Compound	Symmetry	Case	measured	Method	Remark	Result
orthorhombic Li<sub>2</sub>MgBrCl<sub>3</sub>	Amm2, no. 38	-	-	HSE	-	formation energy from the elements -1.89 eV per atom
rhombohedral InZn<sub>3</sub>GaSe<sub>6</sub>	R3m, no. 160	-	-	HSE06+D3(BJ)	-	calculated minimum direct energy gap 0.462 eV; hole effective mass (harmonic mean over directions) 0.278 m_e
orthorhombic Sc<sub>2</sub>Te<sub>3</sub>	Immm, no. 71	-	-	r²SCAN	-	compression modulus 37 GPa
Cu2InGaS4	I-4	+0.75% uniaxial strain along [110]	-	PET-OMAD-S (machine-learned potential)	-	E(ε) − E(0) 0.245 meV/atom; longitudinal stress in uniaxial tension (+) or compression (−) 0.553 GPa
VNb5N6	R32	-	-	SevenNet-l3i5 (machine-learned potential)	-	Hill-averaged shear modulus G<sub>H</sub> 144.1 GPa; Hill Young's modulus E<sub>H</sub> 368.9 GPa; c<sub>11</sub> 439.8 GPa; c<sub>12</sub> 203.3 GPa; c<sub>13</sub> 128.2 GPa; c<sub>33</sub> 750.8 GPa
rhombohedral Ga<sub>3</sub>AlP<sub>2</sub>As<sub>2</sub>	R3m, no. 160	+1% biaxial strain in the (11-20) plane	-	mTASK	-	calculated E<sub>g</sub> 2.13 eV
gamma′-TaCo<sub>3</sub>	-	-	-	GGA-PBEsol	-	density of electronic states g(E) within roughly 0.2 eV on either side of the Fermi level 0.956 states/eV per atom; average band velocity magnitude at E<sub>F</sub> 2.622 10⁵ m/s
rhombohedral Nb<sub>2</sub>Mo<sub>3</sub>Al	R-3m, no. 166	-	-	GGA-PBEsol	without LO-TO splitting	top zone-centre optical mode 487 cm-1
cubic ZrFeRhGa	F-43m, no. 216	at 3 GPa	-	PET-OMAD-S (machine-learned potential)	without LO-TO splitting	top zone-centre optical mode 231 cm-1
hexagonal SrPtP	P-6m2, no. 187	-	-	r²SCAN	-	a 4.097 Å; unit-cell parameter c 4.543 Å; crystallographic density D<sub>x</sub> 7.888 g/cm^3; mean distance to the closest neighbouring atom 2.670 Å
monoclinic Hg<sub>4</sub>Mg<sub>2</sub>SeTe<sub>5</sub>	Cm, no. 8	-	-	GGA-PBEsol	doubtful: the gap is so narrow that the bands may be crossed or inverted	calculated E<sub>g</sub> 0.02 eV
4H-ZnS	-	+2.25% shear strain between [1-100] and [11-20]	unstrained ZnS (F-43m): highest zone-centre phonon 277 cm⁻¹ (Raman scattering at room temperature)	r²SCAN	without LO-TO splitting	top zone-centre optical mode 341 cm-1